Calculated properties

At the PET-OMAD-S (machine-learned potential) level, OsO2 (P42/mnm) (+1% biaxial strain in the (001) plane) shows a frequency of the lowest Γ-point optical mode (negative values denote imaginary frequencies) of 154.3 cm^-1.
At the PBEsol level, tetragonal In4P3As (P-4m2) (remark: without LO-TO splitting) shows a highest Γ-point phonon frequency of 321 cm^-1.
Experimentally, unstrained LaC2 (I4/mmm) has a band gap of 0 eV (a metal, no gap). According to RPBE, tetragonal LaC2 (I4/mmm) (+2% strain applied along the [110] axis) has a calculated band-gap energy of 0.0 eV.
According to PBEsol, rhombohedral AgBiTe2 (R-3m) has a density of states N(E) averaged over approximately EF ± 0.2 eV of 0.183 states/eV per atom and a mean Fermi velocity ⟨vF⟩ of 5.782 10⁵ m/s.
According to PBEsol, cubic BAs has a static εr of 10.
According to PET-OMAD-S (machine-learned potential), In3GaSb4 (P-43m) has a formation energy from the elements of -0.1 eV atom⁻¹.
At the PET-OMAD-S (machine-learned potential) level, tetragonal TiNbC2 (P4/mmm) shows a bulk modulus B of 256 GPa.
In experiments on BP (F-43m) at ambient pressure, the volume is 11.68 Å³/atom (diffraction). At the SevenNet-l3i5+D3(BJ) (machine-learned potential) level, zinc-blende BP (F-43m) (pressure: 20 GPa) shows an average volume per atom of 10 A^3/atom.
In experiments on Li (Fm-3m), a = 4.4 Å (fcc) and the density is 0.5445 g/cm³ (ccp, 78 K). According to PBEsol, Li (Fm-3m) has a length of lattice vector a of 4.314 angstrom, a density of 0.574 g/cm^3, an average nearest-neighbor distance of 3.051 angstrom and a Li–neighbour distance averaged over the 12 closest atoms of 3.051 angstrom.
At the GW (G0W0@PBEsol) level, cubic perovskite CsCaBr3 (Pm-3m) shows a calculated smallest direct gap of 6.929 eV.
At the optB88-vdW level, tetragonal Ag2AlInTe4 (I-4) shows a formation energy from the elements of -0.3 eV atom⁻¹.
According to PBEsol+SOC, β-Li3N has a mh* (harmonic average over directions) of 1.189 m_0.
When CdO (cubic, Fm-3m) at ambient pressure is measured, a = 4.695 Å and the density is 8150 kg/m³ (298 K). At the PBEsol level, cubic CdO (Fm-3m) (pressure: 2 GPa) shows a length of lattice vector a of 4.686 angstrom, a density of 8.287 g/cm^3, an average nearest-neighbor distance of 2.343 angstrom, a shortest Cd–neighbor distance in the first coordination shell of 2.343 angstrom, a maximum distance from Cd to its first-shell neighbors of 2.343 angstrom and a (V − V0)/V0 of -1.307 %.
According to MACE-MPA-0 (machine-learned potential), trigonal Pt2Al3 (P-3m1) (+1% [0001] uniaxial strain, lateral dimensions fixed) has a strain energy of 1.313 meV per atom and a stress along the uniaxial loading direction (positive for tension) of 2.558 GPa.
As measured, unstrained AlSb (F-43m) has a bulk modulus of 58.2 GPa. At the PBEsol level, AlSb (+3% strain applied along the [110] axis) shows a bulk modulus B of 51 GPa.
According to PET-MAD-S 1.6 (machine-learned potential), tetragonal YGaN2 (P-4m2) (biaxial ε∥ = +1.5%, (110) plane) has an average volume per atom of 15 A^3/atom.
As measured, RbI (Fm-3m) has an optical gap of 5.7 eV (lowest absorption peak). At the HSE06@PBE level, rock-salt RbI shows a calculated band-gap energy of 4.8 eV.
At the optB88-vdW level, LiCdP (F-43m) (on the lattice of LiZnP) shows a frequency of the lowest Γ-point optical mode (negative values denote imaginary frequencies) of 272.2 cm^-1.
According to PBEsol, cubic PtRuAgAl (F-43m) has a frequency of the lowest Γ-point optical mode (negative values denote imaginary frequencies) of 137.4 cm^-1.
At the optB88-vdW level, BaAu2 (P6/mmm) (+1% biaxial strain in the (10-10) plane) shows a density of states N(E) averaged over approximately EF ± 0.2 eV of 0.323 states/eV per atom, a mean Fermi velocity ⟨vF⟩ of 6.206 10⁵ m/s, a strain energy of 0.783 meV per atom and a half-trace of the in-plane stress tensor (compression negative) of 0.520 GPa.
According to PBEsol, rhombohedral K4BeP2 (R-3m) (remark: without LO-TO splitting) has a highest Γ-point phonon frequency of 859 cm^-1.
Measurements on NaCl (Fm-3m) find a highest zone-centre phonon of 164 cm⁻¹ (film, far-infrared transmission). At the r2SCAN level, NaCl (biaxial ε∥ = +0.75%, (001) plane) (remark: without LO-TO splitting) shows a highest Γ-point phonon frequency of 187 cm^-1.
Measurements on MgZn2O3 (alloy, P63mc) find a band gap of 3.99 eV (film, optical transmission). At the HSE06@PBE level, MgZn2O3 (I-4m2) shows a calculated smallest direct gap of 3.245 eV.
Measurements on SrO (Fm-3m) find an electron mass of 0.77 m_e (polaron, Hall mobility). According to GLLB-SC, NaCl-type SrO has a conduction-band effective mass of 0.58 m_0.